Simulation summary

GeTe [P6₃/mmc], (10-10) facet, 7.4 Å film by PBEsol → electron affinity 4.2 eV [lab value: GeTe (R3m): electron affinity = 4.2 eV (2e+20 carriers per cm³, from Al-Al2O3-GeTe junction, tunnelling)]
CaN2 [I4/mmm] by r2SCAN → lattice constant a 3.578 Å, lattice constant c 5.968 Å, density 2.959 g/cm³, mean distance to the nearest neighbour 1.621 Å, shortest distance between two atoms 1.253 Å [lab value: a = 3.575, c = 5.984 Å (298 K, powder X-ray diffraction)]
Ti4Si3Ge [P2/m], neutral Si vacancy (site 2 of 3), 32-atom cell, from the pure elements by LDA (remark: doubtful: it includes the strain energy of another functional's geometry) → formation energy 2.6 eV
omega-phase Ti, (10-10) facet, 16.7 Å film by PBE → density of states within about 0.2 eV of the Fermi level 1.284 states/eV per atom
ordered Zr₀.₇₅Ti₀.₂₅N [P4/mmm] by r2SCAN → density of states within about 0.4 eV of the Fermi level 0.373 states/eV per atom
B2PN [Pmc21] by GFN1-xTB (tight binding) → energy of mixing from BN and BP in the P63mc structure 373.1 meV/atom
PbBr₂ [R-3m], 2D sheet, 1 layer by LDA → electron affinity 4.6 eV
MoAlSi [P3₂12], In incorporated on the Al sublattice (In_Al), 1 in 9 by MS2 (remark: doubtful: it includes the strain energy of another functional's geometry) → substitution energy 1.6 eV
BaSrF4 [R-3m], (11-20) surface, 4.3 Å film by PBE → computed band gap 5.7 eV
SnSiGe2 [R3m] by PET-MAD-S 1.6 (machine-learned potential) → volume 25 Å³ per atom
AlBN₂ [Pmc2₁], neutral H interstitial defect (Hᵢ), 64-atom cell, from the pure elements by r2SCAN+D3(BJ) → formation energy 3.4 eV
In₅Ga₃Se₅S₃ [P1], neutral Ga-site vacancy (V_Ga) (site 1 of 3), 32-atom cell by optB86b-vdW (remark: doubtful) → net spin moment of the cell 0.003 μB, largest spin moment on one atom 0.000 μB
ZrSiC₂ [R3m], (11-20) facet, 4.9 Å film by PET-MAD-S 1.6 (machine-learned potential) → surface energy 1.5 J/m²
Pd₂PtCo₃O₆, thin film exposing the (100) face, about 13 Å thick (on the ordered crystal's own axes), with S for the outermost O by LDA → mean distance to the nearest neighbour 1.903 Å, height between the outermost atoms 13.18 Å, distance from a replaced site to the nearest atom of the rest of the film 2.050 Å
Ta, thin film exposing the (110) face, about 14 Å thick, with W for the outermost Ta by PBE → density of states within about 0.2 eV of the Fermi level 1.144 states/eV per atom
antifluorite Li₂S [Fm-3m], (110) facet, 6.0 Å film by PBE → electron affinity 2.1 eV
infinite-layer CaCuO₂ by r2SCAN → lattice constant a 3.834 Å, lattice constant c 3.163 Å [lab value: a = 3.85, c = 3.16 Å (tetragonal)]
rock-salt CsCl [Fm-3m], (110) surface, 14.6 Å film by PW91 (remark: doubtful: it includes the strain energy of another functional's geometry) → surface energy 0.2 J/m²
WSSe [P-6m2], neutral S self-interstitial (Sᵢ), 24-atom cell, from the pure elements by MACE-MPA-0+D3(BJ) (machine-learned potential) → formation energy 1.2 eV
Au, (111) film, about 7 Å thick by PBEsol → lattice constant a 2.886 Å, mean distance to the nearest neighbour 2.883 Å, height between the outermost atoms 4.705 Å
ordered Cd₀.₅Zn₀.₅O [P3m1], Al incorporated on the Zn sublattice (Al_Zn), 1 in 9 by PBEsol → lattice constant a 3.362 Å, lattice constant c 5.664 Å, mean distance from the doped site to its 4 nearest neighbours 1.818 Å, change in volume per atom -0.538 %
LuRu₂Si₂ [I4/mmm] by PBEsol → density of states within about 0.2 eV of the Fermi level 0.517 states/eV per atom
In₂AgSn [P4/mmm], (110) facet, 9.4 Å film by PBE → density of states within about 0.2 eV of the Fermi level 0.565 states/eV per atom
BaSrTi2O6 [Fm-3m] by PBEsol → formation energy -3.2 eV per atom
monoclinic GaAlO₃, (001) facet, 11.0 Å film by HSE06@PBE → electron affinity 4.7 eV
Sn2S2SeTe [P3m1], Bi substituting for Sn (next to 3 Se and 3 Te), under -0.75% of biaxial strain in the (0001) plane (on the ordered crystal's own axes), 25% Bi by LDA → density of states within about 0.4 eV of the Fermi level 0.321 states/eV per atom
CdSnS₃ [R-3], (11-20) facet, 6.6 Å film by PBEsol → electron affinity 4.7 eV
RhCo [Pmmn], (100) surface, 9.1 Å film by LDA → density of states within about 0.2 eV of the Fermi level 1.732 states/eV per atom, spin polarisation near the Fermi level -12.32 %, largest spin moment on one atom 1.712 μB
TaNbCN [P3m1], Pb incorporated on the Ta sublattice (Pb_Ta), 1 in 9 by PBE → substitution energy 6.8 eV
cubic LiI, Br incorporated on the I sublattice (Br_I), 1 in 16 by HSE06@PBE → computed widest gap near the Fermi level 5.105 eV, computed gap between filled and empty levels 5.105 eV [lab value: undoped LiI (NaCl structure, Fm-3m): band gap = 6.1 eV]
IrPtCoAl3 [P4mm], (110) surface, 4.1 Å film by PBEsol → work function 4.9 eV
Be₂Ir₄GaAl [R-3m] by PBEsol → density of states within about 0.4 eV of the Fermi level 0.328 states/eV per atom